Calculated properties

Calculations on TiRuO3 [R-3] with MACE-MPA-0 (machine-learned potential) (remark: doubtful: it relaxed to a cell whose proportions differ from the given one's by over 8%) yield an average volume per atom of 11 Å3/atom.

Calculations on MnFeO3 [R3] with r²SCAN yield an average volume per atom of 10 Å3/atom.

With PET-OMat-S (machine-learned potential), we obtain for Zn6S5Te [#8] an average volume per atom of 22 Å3/atom.

Calculations on ordered Sn0.5Si0.5O2 [#65] (pressurized to 15 GPa) with HSE yield an average volume per atom of 9 Å3/atom.

With vdW-DF2, we obtain for In2GaP3 [#156] (-1.5% equibiaxial strain in (0001)) an average volume per atom of 26 Å3/atom.

With HSE, we obtain for Ba2Au2Sn [#71] (+3% biaxial strain parallel to (100), zero out-of-plane strain) (remark: without LO-TO splitting) a highest optical phonon frequency at Γ of 90 cm-1.

With HSE, we obtain for NiSiGe [#31] (using the PtSiGe cell parameters) a D(E) averaged from about 0.2 eV below to about 0.2 eV above EF of 0.357 states/eV per atom.

With HSE03, we obtain for BaSr2Y [P4/mmm] a softest optical mode frequency at q = 0 (negative if unstable) of 49.90 cm-1.

Calculations on Y3Ag2Al [#123] with SevenNet-l3i5 (machine-learned potential) yield a formation energy per atom of -0.4 eV/atom.

Calculations on Heusler Co2MnGa [Fm-3m] (+4.5% uniaxial strain along [111], other dimensions held) with MS-PBEl yield a D(E) averaged from about 0.2 eV below to about 0.2 eV above EF of 0.664 states/eV per atom, a mean Fermi velocity ⟨vF⟩ of 2.193 10⁵ m/s, a near-EF spin polarization of 39.25 %, a largest local magnetic moment (spin contribution) of 2.911 Bohr magnetons, a strain energy per atom of 24.53 meV per atom and an applied uniaxial stress (σ > 0 for tension) of 14.63 GPa. In the lab, unstrained Co2MnGa (L21, Fm-3m) shows an ordered moment of 3 μB (for Mn).

With PBEsol+DMFT, we obtain for TiAg2 [#63] (remark: not the ground state) a largest long-lived d-shell local moment in the paramagnetic state of 0.607 Bohr magnetons, a largest instantaneous d-shell moment m_inst of 1.775 Bohr magnetons and a mass enhancement factor of 1.742.

Calculations on Al2BAs2Sb [Imm2] with LDA yield a hole effective mass (harmonic mean over directions) of 0.221 m_0.

With r²SCAN, we obtain for MgAl2O4 [Cmcm] (+2.25% uniaxial strain along [100]) a softest optical mode frequency at q = 0 (negative if unstable) of 107.3 cm-1, a one-third of the trace of the high-frequency dielectric tensor of 3.109 and a polarization-averaged long-wavelength refractive index of 1.763. When unstrained MgAl2O4 (Fd-3m) is measured, the electronic permittivity is 2.96 (square of refractive index) and the refractive index is 1.714 (at 589 nm).

With LDA, we obtain for Cs2YbCl4 [I4/mmm] (+0.75% biaxial strain in the (001) plane) a softest optical mode frequency at q = 0 (negative if unstable) of 40.32 cm-1.

Calculations on InGa5P5Sb [#156] with HISS yield an average volume per atom of 22 Å3/atom.

With GGA-PBEsol, we obtain for SrCoZn6 [P4/mmm] a D(E) averaged from about 0.2 eV below to about 0.2 eV above EF of 0.692 states/eV per atom, a near-EF spin polarization of -22.87 %, a GH of 14.21 GPa, a Young's modulus E in the Hill approximation of 39.88 GPa, an elastic stiffness coefficient c11 of 108.7 GPa and an elastic stiffness coefficient c12 of 35.14 GPa.

With HISS+SOC, we obtain for CsScGeBr6 [P312] (+1.5% shear strain between [11-20] and [0001]) a calculated energy band gap of 4.3 eV.

Calculations on KSeBiS [Cm] with HSE (remark: doubtful: this method may have relaxed the cell to another structure than the given one) yield an average volume per atom of 34 Å3/atom.

With LDA, we obtain for AlIn2Se2S2 [#12] an average volume per atom of 21 Å3/atom.

Calculations on ordered Ti0.75Hf0.25Zn [#123] with GGA-PBEsol yield a GH of 51.94 GPa, a Young's modulus E in the Hill approximation of 137.1 GPa, an elastic stiffness coefficient c11 of 150.3 GPa, an elastic stiffness coefficient c12 of 114.2 GPa, an elastic stiffness coefficient c13 of 114.8 GPa and an elastic stiffness coefficient c33 of 152.2 GPa.

Calculations on K2WOCl5 [#107] (using the Rb2WOCl5 cell parameters) with MACE-MPA-0 (machine-learned potential) yield a softest optical mode frequency at q = 0 (negative if unstable) of -40.35 cm-1.

Calculations on Y4Se3O4 [#38] with PBEsol0 yield an average volume per atom of 17 Å3/atom.

With GGA-PBEsol, we obtain for Li2TiN2 [P-3m1] a softest optical mode frequency at q = 0 (negative if unstable) of 143.4 cm-1, a one-third of the trace of the high-frequency dielectric tensor of 10.14 and a polarization-averaged long-wavelength refractive index of 3.185.

Calculations on In4AlNSb4 [R3m] with HSE yield a formation energy per atom of 0.1 eV/atom.